Computed values

We ran DFT-PBE on rutile (titania) and found that its cell volume per atom is 10.7 Å³/atom. In the lab, it shows a volume of 10.41 Å³/atom (diffraction).

When alpha-aluminium fluoride [#167] ([1-100], [11-20] shear strain component = +1.5%) is calculated with optB88-vdW, the calculated VBM–CBM gap is 7.82 eV. Experiment gives unstrained AlF3 (R-3c) a band gap of 11.0 eV (approximate value).

When matlockite-type SrFCl is calculated with DFT (LDA), the cell volume per atom is 18.4 Å³/atom. Experiment gives SrFCl (P4/nmm) a volume of 19.74 Å³/atom (diffraction).

We ran PET-MAD-S 1.6 (machine-learned potential) on anatase-type ZrO2 [I41/amd] and found that its cell volume per atom is 14.4 Å³/atom. When ZrO2 (P21/c) is measured, the volume is 11.72 Å³/atom (diffraction).

When InAlPAs [#160] ((0001) biaxial strain, ε = -1.5%) is calculated with SevenNet-l3i5 (machine-learned potential), the lowest zone-centre optic mode frequency (negative when imaginary) is 74.95 cm-1.

When CdZn3Se2Te2 [Pm] is calculated with r2SCAN+D4, the electron effective mass m* is 0.11 m_0.

We ran RPBE on MnCuZnAl [#99] (P = 8 GPa) and found that its N(E) within ~0.2 eV of EF is 0.423 states/eV per atom, its mean Fermi speed is 4.501 10⁵ m/s, its electron spin polarization in an energy window around EF is -25.47 % and its max. atomic spin moment ms is 2.428 Bohr magnetons.

We ran DFT-PBE on ordered TiSi0.5Ge1.5 [#156] and found that its E_f is 0.35 eV/atom.